Calculated properties

NdOBr (neodymium oxybromide) in P4/nmm, No. 129 / GGA-PBEsol / net magnetic moment μ 1.00 Bohr magnetons per atom
In5AsSb4 in I-4, Te substituting for Sb, 1 in 12 / r2SCAN meta-GGA (remark: doubtful) / substitutional energy -0.18 eV
CaIn6Sn in P4/mmm, Mg substituting for In (site 1 of 2), 1 in 24 / r2SCAN meta-GGA (remark: doubtful) / DOS within ~0.4 eV of E<sub>F</sub> 0.410 states/eV per atom
Hf2ZrTaS8 in Cm, N substituting for S (site 6 of 8), 1 in 16 / OFR2 / DOS within ~0.4 eV of E<sub>F</sub> 0.209 states/eV per atom
Ti4VAl2C3 in R3m, N substituting for C (site 2 of 3), 1 in 12 / HSE06 hybrid DFT / DOS within ~0.4 eV of E<sub>F</sub> 0.280 states/eV per atom
TiMo<sub>2</sub>S<sub>6</sub> in Cm, No. 8 / r²SCAN+rVV10 / DOS within ~0.2 eV of E<sub>F</sub> 0.260 states/eV per atom
MgCd<sub>2</sub>S<sub>3</sub> in Immm, No. 71, bromine on the sulfur site (Br<sub>S</sub>) (site 2 of 2), substituted fraction x = 1/15 / r²SCAN-L (remark: doubtful: it includes the strain energy of another functional's geometry) / substitutional energy 0.37 eV
ordered Hf<sub>0.75</sub>Ti<sub>0.25</sub>As(11-20) in P3m1, No. 156, 7.4 Å thick / r2SCAN meta-GGA / DOS within ~0.2 eV of E<sub>F</sub> 0.601 states/eV per atom
Cd<sub>2</sub>P<sub>2</sub>O<sub>7</sub> (cadmium pyrophosphate) in P-1, No. 2 / HSE06 hybrid DFT / theoretical largest E<sub>g</sub> near the Fermi energy 4.710 eV / theoretical E<sub>LUMO</sub> − E<sub>HOMO</sub> 4.710 eV
Al<sub>2</sub>Se<sub>3</sub> (aluminum selenide) in Imm2, No. 44 / PET-OMat-S (machine-learned potential) / volume per atom 26.2 Å3/atom; vs expt.: Al2Se3 (Cc): volume = 24.63 Å³/atom (diffraction)
Al<sub>7</sub>As<sub>4</sub>Sb<sub>3</sub> in Cm, No. 8 / B1WC / theoretical largest E<sub>g</sub> near the Fermi energy 1.498 eV / theoretical E<sub>LUMO</sub> − E<sub>HOMO</sub> 1.498 eV; vs expt.: Al7As4Sb3 (alloy, F-43m): band gap = 1.64 eV (film, photocurrent spectrum)
ZrMnZn<sub>4</sub> in F-43m, No. 216 / PET-OMat-S (machine-learned potential) / volume per atom 15.3 Å3/atom
Hf<sub>2</sub>Nb<sub>3</sub>TiC<sub>6</sub>(100) in C2/m, No. 12, 9.5 Å thick / r²SCAN+SOC (remark: doubtful) / DOS within ~0.2 eV of E<sub>F</sub> 0.429 states/eV per atom
AlGaSbAs in Cmmm / HSE06 hybrid DFT / volume per atom 27.3 Å3/atom
Rh<sub>3</sub>Al<sub>4</sub>(0001) in R-3m, No. 166, 6.7 Å thick / SCAN+rVV10 / DOS within ~0.2 eV of E<sub>F</sub> 0.484 states/eV per atom
YbCoIn<sub>5</sub> in P4/mmm, No. 123 / DFT-LDA (remark: doubtful) / DOS within ~0.4 eV of E<sub>F</sub> 0.496 states/eV per atom